DFT results

Within DFT-r2SCAN, Cu2Mg2Ca3As4 (P-3m1, no. 164) is found to have a CBM effective mass of 0.43 m_e.
Experimentally, HfSrO3 (Pnma) has a band gap of 6.1 eV (film, spectroscopic ellipsometry). tetragonal HfSrO3 (I4/mcm, no. 140) (-0.75% (110) biaxial strain) was studied in LC-ωPBE, where its calculated minimum direct band gap equals 11.31 eV.
HgAu2SiTe4 (I-42m, no. 121) was studied in DFT-r2SCAN, where its density ρ equals 7.596 g/cm³, its mean nearest-neighbour (NN) spacing equals 2.644 Å, its lattice parameter a equals 6.353 Å, its lattice parameter c equals 12.27 Å and its mean distance d_avg of the 4 nearest atoms from the Au site equals 2.724 Å.
KCs3S2 (P-4m2, no. 115) was studied in rSCAN, where its CBM effective mass equals 0.36 m_e.
In experiments on unstrained ReO3 (Pm-3m), the resistivity is 10 μΩ cm (300 K) and the resistivity is 6.95 μΩ cm (300 K). Within DFT-r2SCAN, cubic ReO3 (ε_[111] = +1%, uniaxial) is found to have an ab-plane electron-phonon resistivity at 300 K of 6.118 μΩ cm, a phonon-limited resistivity along the c axis at 300 K of 5.926 μΩ cm, an electron-phonon coupling parameter of 0.234 and an electron mean free path at 300 K of 22.61 nm.
Within DFT-HSE06, NbTi2RuN4 (P3m1) (on the lattice of NbMo2RuN4) is found to have a calculated energy gap of 0.00 eV.
Within optB88-vdW, IrZrGe (P-6m2, no. 187) is found to have a ΔHf of -0.73 eV atom⁻¹.
MoZr3Si2 (Fmm2, no. 42) was studied in DFT-r2SCAN, where its density ρ equals 6.607 g/cm³, its mean nearest-neighbour (NN) spacing equals 2.692 Å, its lattice parameter a equals 5.236 Å, its lattice parameter b equals 8.868 Å, its lattice parameter c equals 9.220 Å and its mean distance d_avg of the 15 nearest atoms from the Zr site equals 3.128 Å.
Sc4HfCu (P4/mmm) was studied in DFT (LDA), where its mean density of states in a window of roughly ±0.2 eV centred on EF equals 1.336 states/eV per atom.
Within SevenNet-0 (machine-learned potential), Pt3SrSi2 (P6/mmm, no. 191) is found to have a lowest zone-centre optic mode frequency (negative when imaginary) of 29.18 1/cm.
Within DFT-r2SCAN, In3MgBa (I-4m2, no. 119) (+0.5% (001) biaxial strain) is found to have a calculated energy gap of 0.00 eV.
Within M06-2X, SnCdSiO5 (C2/c, no. 15) (external pressure of 8 GPa) is found to have a calculated minimum direct band gap of 8.094 eV.
Sn2AuAg3 (P-3m1, no. 164) was studied in DFT-PBEsol (remark: without LO-TO splitting), where its highest phonon wavenumber at q = 0 (without LO–TO splitting) equals 132 1/cm.
Within G0W0+BSE, Zr3GeO8 (P-43m) (on the lattice of Zr3SnO8) is found to have a binding energy E_bind of the lowest momentum-direct exciton of 0.796 eV, a spectral position of the lowest-energy bright exciton of 4.760 eV and a n_BSE(589 nm) of 2.254.
Cd2Pb2STe3 (P3m1) (on the lattice of Cd2Hg2STe3) was studied in revM11, where its calculated energy gap equals 4.87 eV.
Within DFT-r2SCAN, TlLiGeF6 (P312, no. 149) is found to have a static εr of 7.6.
Bi6Ag3PtNi2 (R-3, no. 148) (-0.5% (0001) biaxial strain) was studied in OFR2, where its mean density of states in a window of roughly ±0.4 eV centred on EF equals 0.396 states/eV per atom.
Within DFT-HSE06, CoFrF6 (R-3, no. 148) is found to have a volume per atom of 19.1 Å^3/atom.
Within MACE-MPA-0 (machine-learned potential), Al2BaSiSe6 (P1, no. 1) (-1.2% (010) biaxial strain) (remark: without LO-TO splitting) is found to have a highest phonon wavenumber at q = 0 (without LO–TO splitting) of 408 1/cm.
Within MN12-SX, HgTl2SiSe4 (I-42m, no. 121) (-1.5% (100) biaxial strain) is found to have a calculated energy gap of 1.78 eV.
Nb2PdTe6 (C2/m, no. 12) was studied in r2SCAN+SOC, where its mean density of states in a window of roughly ±0.2 eV centred on EF equals 0.282 states/eV per atom.
HfTiVN3 (Imm2) was studied in DFT-r2SCAN, where its ΔHf equals -1.70 eV atom⁻¹.
rock-salt ScSe (-1% (001) biaxial strain) was studied in GW (G0W0 from PBEsol), where its calculated energy gap equals 0.00 eV.
Within DFT-r2SCAN, ZnRhSc2 (P4/mmm, no. 123) (remark: doubtful) is found to have a mean Fermi speed of 4.316 10⁵ m/s.
Within r2SCAN+D3(BJ)-ATM, BaZrO3 (I4/mcm) (+3% shear strain between [110] and [001]) is found to have an E_strained − E_unstrained of 3.668 meV atom⁻¹ and a shear component of the stress tensor of 2.694 GPa.
Within DFT-HSE06, GaInMg5 (P4/mmm, no. 123) (remark: doubtful: it includes the strain energy of another functional's geometry) is found to have a ΔHf of -0.06 eV atom⁻¹.
Within rVV10, 2H-WTe2 (P6_3/mmc, no. 194) (+1.6% uniaxial deformation along [0001], cell otherwise fixed) is found to have a calculated minimum direct band gap of 0.924 eV.
Mo4WTa (Cmmm, no. 65) was studied in PET-OMat-S (machine-learned potential), where its isotropic shear modulus μ (Hill approximation) equals 111.5 GPa, its Hill Young's modulus EH equals 291.2 GPa, its Poisson's ratio (Voigt–Reuss–Hill average) equals 0.306, its polycrystalline longitudinal elastic wave velocity vl equals 5.584 km s⁻¹, its transverse acoustic velocity vT in polycrystalline form equals 2.952 km s⁻¹ and its Debye characteristic temperature from elastic data equals 388.3 K.
Within LAK, CoMn3 (Pm-3m, no. 221) (with the lattice vectors of Mn3Ir) is found to have a magnetization M of 3.47 μB per atom.
Within r2SCAN+D4, Ba2NF (R-3m, no. 166) is found to have a lowest zone-centre optic mode frequency (negative when imaginary) of 56.71 1/cm.
Al3InN2Sb2 (Cm, no. 8) was studied in BEEF-vdW, where its mean density of states in a window of roughly ±0.2 eV centred on EF equals 0.235 states/eV per atom.
Zn3LaSi (P4mm, no. 99) was studied in DFT-r2SCAN, where its ab-plane electron-phonon resistivity at 300 K equals 33.26 μΩ cm, its phonon-limited resistivity along the c axis at 300 K equals 28.45 μΩ cm, its electron-phonon coupling parameter equals 0.547 and its electron mean free path at 300 K equals 8.164 nm.